Simulation summary

PBEsol run on Cs2Sr2PBi [#99] (remark: doubtful) finished: mean electronic relative permittivity = 6.708, long-wavelength refractive index (mean over directions) = 2.590
LDA run on Ti2CO [#164] finished: computed band gap = 0.0 eV
r²SCAN run on Cs3O4F [I4/mmm], on the lattice of Rb3O4F finished: computed band gap = 0.0 eV
GLLB-SC run on ordered Mg0.5Zn0.5Se0.5Te0.5 [#160] finished: mean electron effective mass = 0.15 m_e
BEEF-vdW run on gold indium palladium antimonide Au2In2PdSb [#160] (remark: doubtful: it includes the strain energy of another functional's geometry) finished: formation energy = -0.1 eV/atom
r²SCAN+rVV10 run on titanium(IV) telluride (TiTe2) [#160] finished: density of states within about 0.2 eV of the Fermi level = 0.540 states/eV per atom, mean Fermi velocity = 2.030 10⁵ m/s
r²SCAN+D3(BJ)-ATM run on strontium mercury oxide SrHgO2 [#194] finished: volume = 20 Å³/atom; vs experiment: SrHgO2 (P3221): volume 20.14 Å³/atom (diffraction)
r²SCAN run on intermetallic CaZnAl [#216] finished: density of states within about 0.2 eV of the Fermi level = 0.882 states/eV per atom, mean Fermi velocity = 3.552 10⁵ m/s, Drude plasma energy (mean over directions) = 4.035 eV, resistivity times mean free path, ρλ (mean over directions) = 13.83 10⁻¹⁶ Ω m²